DFT results

Cd₃Pt₄Al (space group I4/mmm, #139) by BEEF-vdW => volume 17.2 Å3/atom
MgSe₂ (space group R3̄m, #166), +1.2% biaxial strain in the (0001) plane by DFT-PBEsol => volume 25.0 Å3/atom
Sr₂Sc₂O₅ (space group C2/m, #12) by MACE-MPA-0 (machine-learned potential) => volume 15.2 Å3/atom
AlCl₃ (space group R3̄, #148) by CHGNet 0.3.0+D3(BJ) (machine-learned potential) => volume 21.6 Å3/atom [experiment: AlCl3 (C2/m): volume = 22.09 Å³/atom (diffraction)]
V₂CGe (space group R3̄m, #166) by DFT (LDA) => volume 11.5 Å3/atom
InGaAsP (space group P4̄m2, #115), -1.5% uniaxial strain along [001] by DFT-PBEsol => volume 23.8 Å3/atom
Zn₃SeTe₂ (space group Cc, #9) by DFT-r2SCAN => volume 26.5 Å3/atom
Ti₄Nb₃ (space group R3̄m, #166) by DFT-r2SCAN => volume 17.5 Å3/atom